Simulation summary

La2Au6Al in P-3m1; MACE-MPA-0 (machine-learned potential); bulk modulus 81 GPa
CdBiAsO5 in P-1, +3% (001) biaxial strain, out-of-plane dimension fixed; MACE-MPA-0 (machine-learned potential); energy relative to the unstrained cell 8.996 meV/atom; mean in-plane stress, positive in tension 2.925 GPa
Ti2Al3Pt3 in R-3m; HSE06 (remark: doubtful: the average over energy may be far from the value at the Fermi level itself, and can even change the other way); density of states within about 0.4 eV of the Fermi level 0.479 states/eV per atom
COSe in R3m, at 1 GPa; HSE06+D3; volume 22.0 Å³ per atom
LaH2Br in R-3m, same cell size and shape as LaH2I; r2SCAN+D3(BJ); mean electron mass 2.69 electron masses
SrMnWO6 in P312; TM; energy of formation -2.34 eV per atom
tetragonal Pb3O4; PBEsol; volume 18.6 Å³ per atom [observed: volume 18.20 Å³/atom (293 K, diffraction)]
Pd2Au3In3 in P-62m; MACE-MPA-0 (machine-learned potential); bulk modulus 82 GPa
C11H17NSe3 in P1; LDA (remark: doubtful); hole mass (harmonic mean over directions) 5.486 m_e
Co5AuAgIn5 in Cm; SevenNet-l3i5 (machine-learned potential); lowest optical phonon at the zone centre (negative if imaginary) 27.02 cm⁻¹
Cd6TiO8 in Fm-3m; HSE06; energy of formation -1.47 eV per atom
BaCaPH in P6_3mc; HSE06; volume 26.8 Å³ per atom
Pb4SnSe3Te2 in R-3m; GFN1-xTB (tight binding) (remark: without LO-TO splitting); top optical phonon 195 cm⁻¹
Ta2MoO8 in Cmm2; PBEsol; mean electron mass 0.64 electron masses
YbFe2Ge2 in I4/mmm, non-spin-polarized; BLYP; density of states within about 0.4 eV of the Fermi level 1.090 states/eV per atom
Mg3RuPd2Pb3 in P-62m, same cell size and shape as Mg3RuPd2Sn3; HSE12s; calculated band gap 0.00 eV
V2RhPt in Cmmm; r2SCAN; bulk modulus 261 GPa
Co2AgCu in P4mm; HSE06 (remark: doubtful: the cells may be in different spin or electronic states, so their differences needn't come from the stated change); net moment 0.99 μB per atom
CaSrCrSnO6 in F-43m; PBEsol; energy of formation -2.33 eV per atom
InYSe2 in Cccm; MACE-MPA-0 (machine-learned potential); energy of formation -1.09 eV per atom
TiCoCuAl in F-43m; LDA; density of states within about 0.2 eV of the Fermi level 0.862 states/eV per atom; mean Fermi velocity 2.523 10⁵ m/s
V3AlN in Cmcm; r2SCAN+rVV10 (remark: doubtful: it includes the strain energy of another functional's geometry); energy of formation -0.75 eV per atom
Lu2O3 in Cmcm; r2SCAN; energy of formation -3.77 eV per atom [observed: Lu2O3 (Ia-3): formation enthalpy -1896 kJ/mol, or -3.9301 eV/atom (298 K)]
C10H8I2N2Ni in C2/c; HSE06 (remark: doubtful); mean electron mass 4.56 electron masses